When Gd₄CoAl [F4̄3m, No. 216] is calculated with PBE+U, the E_form is -0.2 eV per atom. We ran r2SCAN on In₄Al₂N₃Sb₃ [Cm, No. 8] and found that its calculated band-gap energy is 0.0 eV. We ran r2SCAN on Li₂SbNbO₆ [R3̄, No. 148] and found that its Debye temperature derived from elastic moduli is 691.2 K. When Al₂B₃N₄P [Cm, No. 8] (3 GPa) is calculated with LDA, the V/N is 10 A^3/atom. When ThRu2Si2 [I4/mmm] is calculated with PBEsol, the V/N is 17 A^3/atom. When erniggliite (Tl₂As₂SnS₆) (+1.5% [0001] uniaxial strain) is calculated with PBE, the lattice parameter a is 6.756 Å, the unit cell dimension c is 7.606 Å, the density is 4.803 g cm⁻³, the average nearest-neighbor distance ⟨dNN⟩ is 2.479 Å, the minimum first-shell distance around Tl is 3.208 Å and the maximum distance from Tl to its first-shell neighbors is 3.658 Å. Measurements on unstrained Tl2As2SnS6 (P-3) find a = 6.68, c = 7.164 Å (diffraction). Measurements on unstrained Tl2As2SnS6 (erniggliite, P-3) find a density of 5.24 g/cm³ (X-ray density). We ran PBE on cubic perovskite PbZrO₃ and found that its V/N is 15 A^3/atom. As measured, PbZrO3 (Pbam) has a volume of 14.27 Å³/atom (100 K, diffraction). When rock-salt MgTe (initialized in the P3121 phase) is calculated with LDA, the V/N is 25 A^3/atom. Experiment gives MgTe (P63mc) a volume of 33.00 Å³/atom (diffraction).